crystal, symmetry, case, theory, remark, result, experiment
intermetallic MgZr₂Mo, "P4/mmm, #123", +0.75% axial strain in the [001] direction, GGA-PBEsol, -, density of states within about 0.2 eV of the Fermi energy 0.954 states/eV per atom; average band velocity magnitude at EF 3.233 10⁵ m/s; E_strain 0.206 meV per atom; applied uniaxial stress (σ > 0 for tension) 0.372 GPa, -
zinc selenide (ZnSe), "P6₃mc, #186", -0.8% axial strain in the [11-20] direction, Stillinger-Weber (force field), -, E_strain 0.327 meV per atom; applied uniaxial stress (σ > 0 for tension) -0.544 GPa, -
PtSiGe, "P4₂/mmc, #131", -, r²SCAN, -, density 9.597 g/cc; average nearest-neighbor distance 2.552 angstrom, -
rhombohedral UCdO₄, -, -, r²SCAN+SOC, -, mean atomic volume 12.6 Å³/atom, UCdO4 (Cmmm): volume = 14.09 Å³/atom (diffraction)
intermetallic Ni₄AgAl₅, "P4/mmm, #123", -, MS-PBEl, doubtful, density of states within about 0.2 eV of the Fermi energy 0.360 states/eV per atom, -
bcc Ar, -, -, HSE06+D3, -, calculated E_gap 10.18 eV, "Ar (fcc, Fm-3m): band gap = 14.2 eV"
copper tin antimonide (CuSn₂Sb₃), "Cm, #8", under biaxial strain of -1% in the (001) plane, r²SCAN, -, maximum first-shell bond length around copper 2.562 angstrom; strain perpendicular to the (001) plane 0.638 %, -
intermetallic VPd₇, "I4/mmm, #139", under biaxial strain of +2% in the (110) plane, GGA-PBEsol, -, E_strain 12.78 meV per atom; average of the two in-plane principal stresses (tension taken as positive) 6.951 GPa, -
SrLaAsSe, "P2₁/m, #11", -, GGA-PBEsol, -, mean atomic volume 29.4 Å³/atom, -
LaYFe₂CGe₂, "Cm, #8", -, GGA-PBEsol, -, density of states within about 0.2 eV of the Fermi energy 0.532 states/eV per atom, -
LaCo2B2, I4/mmm, +3% uniaxial strain along [001], PET-MAD-S 1.6 (machine-learned potential), -, mean atomic volume 13.3 Å³/atom, -
PbTiAs₂O₈, "C2/m, #12", under biaxial strain of +4.5% in the (010) plane, HSE06+BSE, -, lowest direct exciton binding energy 0.993 eV; n(589 nm) with excitonic effects 2.120, -